Computed values

1. AgCuCdGeSeS3 (space group P1, #1): HSE06 hybrid DFT mean atomic volume 22.4 Å³/atom
2. SrMgS2O8 (space group R-3): r2SCAN meta-GGA (remark: doubtful) reciprocal of the direction-averaged inverse hole effective mass 3.201 m₀
3. Ba2Ag2SeTeCl2 (space group P4mm, #99): r2SCAN meta-GGA CBM effective mass 0.29 m₀
4. SrCu2 (space group Fd-3m, #227): MS-PBEl E_f 0.13 eV atom⁻¹
5. MgSbS2Cl (space group C2/m, #12): DFT (PBEsol) ε∞ (isotropic average) 6.912, mean long-wavelength refractive index 2.629
6. CrCuTe4 (space group P2/m, #10), -3% (100) biaxial strain: HSEsol computed VBM–CBM gap 0.00 eV
7. Cs4Zn2SnSi (space group Amm2, #38): HISS CBM effective mass 0.43 m₀
8. Sc4In3N7 (space group R3m, #160): DFT (PBEsol) E_f -1.09 eV atom⁻¹
9. gallium nitride (space group P42/mnm, #136): SCAN0 mean atomic volume 11.7 Å³/atom; vs measured: GaN (P63mc): volume = 11.52 Å³/atom (diffraction)
10. Mg5S4Te (space group I-4m2, #119): HSE06 hybrid DFT computed smallest valence-to-conduction band gap at the same k-point 2.839 eV, reciprocal of the direction-averaged inverse hole effective mass 0.597 m₀
11. YCo4Ga (space group F-43m, #216): SevenNet-0 (machine-learned potential) bulk elastic modulus 140 GPa
12. MgZrMn4 (space group F-43m): r²SCAN+rVV10 mean atomic volume 13.3 Å³/atom